## Pt₂Pd₃Sb₂ (space group Ibam, no. 72)
r2SCAN results
computed E_gap: 0.0 eV

## Na₃H₅O₁₀S₂ (space group P1̄, no. 2)
PBE results
computed E_gap: 4.9 eV

## In₂Zn₃S₆ (space group P3m1, no. 156)
r2SCAN+rVV10 results
computed E_gap: 0.3 eV
measured: band gap = 2.8 eV (optical absorption)

## rock-salt AgI
DD-r2SCANH with spin-orbit coupling results
computed E_gap: 1.8 eV
measured: AgI (phase not stated): band gap = 2.8 eV (direct)

## Pd₂LaKO₄ (space group P4/mmm, no. 123)
r2SCAN results
computed E_gap: 0.0 eV

## PtGeI₄Br₂ (space group P1, no. 1)
HSE06 results
computed E_gap: 1.2 eV

## CdHgO₂ (space group C2/m, no. 12)
HSE06 results
computed E_gap: 1.9 eV

## SO2 (space group Aea2)
r2SCAN+D4 results
computed E_gap: 2.9 eV

## Rb2ZrF6 (space group P-3m1)
HSE06 results
computed E_gap: 9.1 eV

## IrAgRb₂Br₆ (space group R3̄m, no. 166)
HSE06 results
computed E_gap: 2.3 eV

## BaPo (space group Fm-3m)
HSEsol results
computed E_gap: 1.9 eV

## Mn₄NCl₅ (space group P31m, no. 157)
r2SCAN+U results
computed E_gap: 2.9 eV

## Ni₃PbO₆ (space group C2/m, no. 12)
HSE06 results
computed E_gap: 1.5 eV

## hexagonal Na3P (space group P63/mmc)
DD-r2SCANH results
computed E_gap: 1.7 eV

## SnSrO₃ (space group R3̄, no. 148)
r2SCANh results
computed E_gap: 4.4 eV
measured: SnSrO3 (Pnma): optical gap = 3.88 eV (298 K, direct allowed transition, undoped, UV-visible absorption)

## IrAu₃I₆ (space group P312, no. 149)
HSE06 results
computed E_gap: 2.3 eV

## Bi₉Rh₄La₁₃Te₄ (space group R3, no. 146)
r2SCAN results
computed E_gap: 0.0 eV

## KMg2AlTe4 (space group P3121)
HSEsol results
computed E_gap: 3.0 eV

## Zr2N2Te (space group P63/mmc)
HSE06 results
computed E_gap: 0.0 eV

## Ta₄Li₄S₁₁ (space group C2/m, no. 12)
r2SCAN results
computed E_gap: 0.0 eV

## CoNa₃H₆ (space group Fm3̄m, no. 225)
PBE results
computed E_gap: 1.8 eV

## GaPH₃Cl₃ (space group P6₃mc, no. 186)
r2SCAN+D4 results
computed E_gap: 5.1 eV

## LiMgAlH6 (space group P321)
r2SCAN results
computed E_gap: 4.1 eV

## CuNa₂N (space group Pbcm, no. 57)
HSE06 results
computed E_gap: 1.6 eV

## CeW4O13 (space group I4/mmm)
r2SCAN results
computed E_gap: 0.0 eV

## GaCd₂TlTe₄ (space group Ama2, no. 40)
HSE06 results
computed E_gap: 2.2 eV

## VNbGdN₄ (space group Cmc2₁, no. 36)
r2SCAN results
computed E_gap: 0.6 eV

## ZnNiGe (space group Pnma, no. 62)
r2SCAN results
computed E_gap: 0.0 eV

## Tl₄RbF₅ (space group I4/m, no. 87)
PBE0 results
computed E_gap: 4.6 eV

## FeBi₂KO₆ (space group R3, no. 146)
r2SCAN results
computed E_gap: 0.6 eV

## Fe₃CoLi₄O₈ (space group Pm, no. 6)
r2SCAN+U results
computed E_gap: 1.6 eV

## Hf₃Lu₄N₄S₆ (space group Pm, no. 6)
HSE06 results
computed E_gap: 1.9 eV